First-principles data

GGA-PBEsol gives trigonal ordered Sn0.25Si0.75 (P-3m1, #164) (on the lattice of GeSi3) a mean nearest-neighbour distance of 2.322 Å and a mean bond length between the Sn site and its 4 nearest neighbours of 2.453 Å.
r2SCAN+SOC predicts that tetragonal Al2AuTi (P4/mmm, #123) has an E_form of -0.57 eV/atom.
HSE predicts that tetragonal NiPdGe (P4/nmm, #129) (+1.5% uniaxial strain along [110]) (remark: without LO-TO splitting) has a highest phonon wavenumber at q = 0 (without LO–TO splitting) of 300 1/cm.
r2SCAN+D3(BJ) gives orthorhombic GeAsSe (Pnna, #52) (+1.5% biaxial strain in the (001) plane) an average volume per atom of 26.1 Å^3/atom. In the lab, unstrained GeAsSe (Pnna) shows a volume of 24.94 Å³/atom (diffraction).
MACE-MPA-0 (machine-learned potential) gives tetragonal Mn3VNb2 (P4/mmm, #123) an average volume per atom of 13.7 Å^3/atom.
SG4 predicts that SbNbO4 (Cmc21) (+1.6% biaxial strain in the (001) plane) has a strain energy per atom of 4.356 meV atom⁻¹ and a mean biaxial stress (tension positive) of 3.358 GPa.
r2SCAN+D3(BJ) predicts that orthorhombic ordered Ta3Te1.5S0.5 (Amm2, #38) has a cell parameter a of 4.822 Å, a unit-cell edge length b of 4.826 Å, a length of lattice vector c of 18.36 Å, a ρ of 11.66 g/cc, a mean nearest-neighbour distance of 2.743 Å and a smallest first-neighbour distance of sulfur of 2.558 Å.
GGA-PBEsol predicts that rhombohedral ordered Hg0.4Cd0.6S (R3m, #160) has a calculated E_gap of 0.25 eV.
HSE predicts that hexagonal NbTi5 (P-62m, #189) has a density of states within about 0.2 eV of the Fermi energy of 0.955 states/eV per atom.
GGA-PBEsol predicts that tetragonal SnAu2 (P4/nmm, #129) has a density of states within about 0.2 eV of the Fermi energy of 0.328 states/eV per atom, a directionally averaged bare plasma frequency of 7.035 eV, a Drude plasma frequency for light polarized in the basal plane of 6.937 eV, a Drude ħω_p (c-axis component) of 7.227 eV, a directionally averaged resistivity–mean free path product of 10.77 10⁻¹⁶ Ω m² and a basal-plane ρλ of 11.03 10⁻¹⁶ Ω m².
RS-DDH predicts that cubic YKFr2Cl6 (Fm-3m, #225) has a calculated minimum vertical band gap of 8.049 eV.
optB88-vdW predicts that hexagonal Ga2Sr (P6/mmm, #191) has an E_form of -0.56 eV/atom.